Calculated properties

compound & symmetry & case & expt. & functional & remark & result \\
\hline
LiPt6Pd & P4/mmm & neutral Pt vacancy (next to 4 Pd and 8 Pt), 32-atom cell, from the pure elements & - & DFT-PBE & - & formation energy E$_f$ 1.30 eV \\
Ge$_2$SSe & #11 & aluminum-for-germanium substitution (AlGe) (next to 2 S and 1 Se), substitution level 1/16 & undoped Ge2SSe (alloy, Pnma): band gap = 1.38 eV (polarised absorption and photoreflectance) & HSE06@PBE & doubtful & computed largest eigenvalue gap in the neighborhood of the Fermi level 0.647 eV \\
TaTe$_4$ (tantalum tetratelluride) & #124 & (100)-oriented surface, 13.3 Å thin film & - & DFT-PBEsol & doubtful: it includes the strain energy of another functional's geometry & γ$_{surf}$ 0.18 J/m² \\
Al$_2$Ga$_3$InP$_6$ & #156 & silicon-for-gallium substitution (SiGa) (site 2 of 3), 11.1% Si-doped & - & DFT-PBE & - & cell parameter a 3.935 Å; unit cell dimension c 19.40 Å; ⟨d⟩ from the doped site to its 4 NNs 2.308 Å; volume change per atom -0.238 % \\
hexagonal lanthanum chloride(0001) & #176 & 6.5 Å thin film & bulk LaCl3 (P63/m): band gap = 7.0 eV & DFT-HSE06 & - & computed lowest direct band-gap energy E$_{dir}$ 5.540 eV \\
Zr$_3$GeO$_8$ & #121 & scandium-for-zirconium substitution (ScZr) (4-fold site), substitution level 1/6 & - & PET-OMat-S (machine-learned potential) & - & substitution energy E$_{sub}$ 2.41 eV \\
Ga$_2$Al$_2$MgCdO$_8$ & #44 & - & - & DFT-PBEsol & - & computed electronic band gap 2.79 eV \\
ZrHfGe$_2$S$_2$ & #99 & - & - & PET-MAD-S 1.6 (machine-learned potential) & - & Hill shear modulus 74.00 GPa; VRH-averaged elastic modulus E 184.8 GPa; C$_{11}$ 199.9 GPa; C$_{12}$ 86.83 GPa; C$_{13}$ 74.07 GPa; C$_{33}$ 235.4 GPa \\
PtSe$_2$ (platinum diselenide) & #205 & - & PtSe2 (P-3m1): density = 9.53 g/cm³ & DFT-PBEsol & - & ρ$_{calc}$ 10.13 g/cm^3; mean nearest-neighbor separation 2.532 Å; cell parameter a 6.140 Å; mean Pt–neighbor distance (6 nearest neighbors) 2.532 Å \\
BiIn$_4$Ag$_3$ & #6 & - & - & DFT-PBEsol & - & mean density of states in a window of roughly ±0.4 eV centred on E$_F$ 0.379 states/eV per atom \\
D023-Ga$_3$Zr & - & - & - & PET-MAD-S 1.6 (machine-learned potential) & - & volume per atom 17.1 Å³/atom \\
h-magnesium oxide(11$\bar{2}$0) & #194 & 10.5 Å thin film & MgO (Fm-3m): ionisation energy = 6.7 eV (MIES) & HSE06@PBE & - & VBM depth below vacuum 6.56 eV \\
TiWS$_2$Te$_2$ & #187 & arsenic-for-tellurium substitution (AsTe), substitution level 1/8 & - & PET-OMat-S (machine-learned potential) & doubtful: it includes the strain energy of another functional's geometry & substitution energy E$_{sub}$ 0.33 eV \\
Fe2P-type palladium silicide & - & gallium-for-silicon substitution (GaSi) (site 2 of 2), 11.1% Ga-doped & - & rVV10 & - & mean density of states in a window of roughly ±0.4 eV centred on E$_F$ 0.266 states/eV per atom \\
Al$_2$Ti$_2$NiCoRh$_2$ & #65 & - & - & PET-OMat-S (machine-learned potential) & - & bulk elastic modulus 170 GPa \\
Li$_2$GeO$_3$ (lithium metagermanate) & #36 & silicon-for-germanium substitution (SiGe), substitution level 1/6 & - & DFT-r2SCAN & - & cell parameter a 9.545 Å; cell length b 5.434 Å; unit cell dimension c 4.823 Å; ⟨d⟩ from the doped site to its 4 NNs 1.647 Å; volume change per atom -1.273 % \\
AlGa$_3$InBP$_6$ & #1 & - & - & DFT-r2SCAN & - & effective mass of electrons 0.37 mₑ \\
ZnLaPO & #129 & neutral zinc vacancy defect (VZn), biaxially strained by -2.4% in the (001) plane (ordered-cell indices), supercell of 32 atoms & - & WC & - & total spin moment m$_s$ of the cell 0.000 μ_B; maximum local spin moment 0.000 μ_B \\
CuAsS & - & (001) film, about 11 Å thick & - & DFT-PBEsol & - & mean density of states in a window of roughly ±0.2 eV centred on E$_F$ 0.421 states/eV per atom \\
Rb2SiF6 & Fm-3m & (110) surface, 9.2 Å film & - & HSE06@PBE & - & computed electronic band gap 8.64 eV \\
B31 rhodium germanide(001) & - & 6.5 Å thin film & - & DFT-PBEsol & - & mean density of states in a window of roughly ±0.2 eV centred on E$_F$ 0.349 states/eV per atom \\
TiVO4 & Cmmm & (010) surface, 13.2 Å film & - & SevenNet-0 (machine-learned potential) & - & γ$_{surf}$ 0.36 J/m² \\
Al$_3$Ga$_2$P$_2$As$_3$(010) & #8 & 7.9 Å thin film & - & DFT (LDA) & - & computed lowest direct band-gap energy E$_{dir}$ 1.407 eV \\
Al$_3$BP$_4$ & #8 & neutral aluminum vacancy defect (VAl) (site 2 of 3), 32-atom simulation cell & - & PBE+D3(BJ) & doubtful: the cell, or its vacuum, may be too small for this result & computed largest eigenvalue gap in the neighborhood of the Fermi level 0.405 eV; computed highest occupied to lowest unoccupied eigenvalue gap 0.000 eV \\